DFT results

NiAs-type PtSb (P63/mmc), Ga substituting for Pt, 1 in 16 by DFT-PBE -> lattice constant a 4.243 Å, lattice constant c 5.542 Å, mean distance from the doped site to its 8 nearest neighbours 2.838 Å, change in volume per atom 0.835 %
PbSnO2 (P4mm), sheet, 2 layers by DFT (LDA) -> theoretical smallest direct gap 1.439 eV
Cu₅Ag₃ (I4/mmm, No. 139) by WC -> transverse speed of sound in a polycrystal 2.256 km/s, elastic Debye temperature 316.4 K
AlB₅N₆ (R3, No. 146), neutral V(N) (site 1 of 4), 48-atom cell, from the pure elements by DFT-PBEsol -> formation energy 7.11 eV
WMoTe4 (Pm) by DFT-PBE -> density of states within about 0.4 eV of the Fermi level 0.333 states/eV per atom
Ti₂CrN₃ (I4/mmm, No. 139) by DFT (LDA) -> magnetic moment 0.34 μB/atom
BaCa₅ (C2/m, No. 12) by SevenNet-l3i5 (machine-learned potential) -> lowest optical phonon at the zone centre (negative if imaginary) 59.99 cm⁻¹
YCd₂Si₂ (P3̄m1, No. 164) by DFT-r2SCAN -> theoretical band gap 0.00 eV
MoP (P3m1), under +1.2% of biaxial strain in the (0001) plane by DFT-PBEsol -> lattice constant a 3.248 Å, lattice constant c 3.150 Å
lonsdaleite silicon, neutral Oᵢ, 36-atom cell by HSE06@PBE -> theoretical widest gap near the Fermi level 0.963 eV, theoretical gap between filled and empty levels 0.963 eV [experiment: undoped Si (4-layer polytype, P63/mmc): band gap 1.2 eV (optical transmission)]
InGa2PAs2 (P3m1), Cd substituting for In, 1 in 4 by DFT-r2SCAN -> theoretical widest gap near the Fermi level 0.353 eV, theoretical gap between filled and empty levels 0.000 eV
LiSn₂As₂, thin (112̄0)-oriented layer, about 8 Å thick, with Zn for the outermost Sn by DFT-PBE -> ionization potential 4.54 eV
InGa₄Sb₅ (R3m, No. 160), (112̄0) surface, 8.9 Å film by DFT-PBE -> surface energy 0.38 J/m2
PdTaNbS6 (Cm), sheet, 2 layers by DFT (LDA) -> work function 5.86 eV
wurtzite InN (P63mc), (11-20) surface, 9.0 Å film by DFT-PBE -> electron affinity 4.95 eV [experiment: InN (P63mc): electron affinity 5.8 eV]
HfSn₂S₆ (C2/m, No. 12), 2D sheet, 2 layers by DFT-r2SCAN -> electron affinity 5.62 eV
BiSb₃Se₂TeS₃ (Cm, No. 8) by PBE+D4 -> volume 26.3 Å³/atom
Ge₂N₂O (Cmc2₁, No. 36), (010) surface, 5.8 Å film by DFT-PBEsol -> surface energy 1.62 J/m2
TiTaSi₂ (R3̄m, No. 166), (112̄0) surface, 3.6 Å film by optB86b-vdW -> work function 4.55 eV
manganese aluminum germanide (MnAlGe), thin (100)-oriented layer, about 10 Å thick, with Na for the outermost Mn by vdW-DF2 -> density of states within about 0.2 eV of the Fermi level 0.478 states/eV per atom, spin polarisation near the Fermi level -3.79 %, largest spin moment on one atom 2.501 μB
In₂PAs (R3m, No. 160), neutral Inᵢ, 28-atom cell, from the pure elements by DFT-PBE (remark: doubtful) -> formation energy 2.38 eV
IGZO (InGaZnO₄) (R3m, No. 160), Pb(Ga), 1 in 4 by SevenNet-0 (machine-learned potential) -> substitution energy 3.62 eV
SnSi₄C₅ (R3m, No. 160), N(C) (site 3 of 5), 6.67% N by PBE+D2 (remark: doubtful) -> net spin moment of the cell 0.250 μB, largest spin moment on one atom 0.015 μB
Co₂ZrSi₂ (I4/mmm, No. 139), Mn(Co), 1 in 10 by DFT-PBEsol -> density of states within about 0.4 eV of the Fermi level 0.636 states/eV per atom
YBi2O4Cl (P4/mmm), Ti substituting for Bi, 1 in 8 by DFT-PBE -> lattice constant a 3.880 Å, lattice constant c 9.013 Å, mean distance from the doped site to its 4 nearest neighbours 1.948 Å, change in volume per atom -1.551 %
Ta₂W₂Ge₃Si₅ (Pm, No. 6), neutral V(Ta) (next to 3 Ge and 7 Si), 24-atom cell, from the pure elements by AM05 (remark: doubtful: it includes the strain energy of another functional's geometry) -> formation energy 3.71 eV
CdCuSe₂ (R3m, No. 160) by DFT-PBEsol -> lattice constant a 4.019 Å, lattice constant c 20.22 Å
tetragonal BTO, neutral Hᵢ, 40-atom cell by DFT-PBEsol -> largest shift of a host atom 0.164 Å
trigonal tellurium (P3₁21, No. 152) by DFT-PBE -> lattice constant a 4.509 Å, lattice constant c 5.941 Å [experiment: a = 4.457, c = 5.927 Å (hexagonal)]
alpha-GeTe (R3m), (11-20) surface, 22.9 Å film by HSEsol -> theoretical smallest direct gap 0.690 eV
Al2InGa3Sb6 (Cm) by DFT-r2SCAN -> theoretical smallest direct gap 0.389 eV
TiMn₂Sn (Ama2, No. 40) by MACE-MPA-0 (machine-learned potential) -> bulk modulus 77 GPa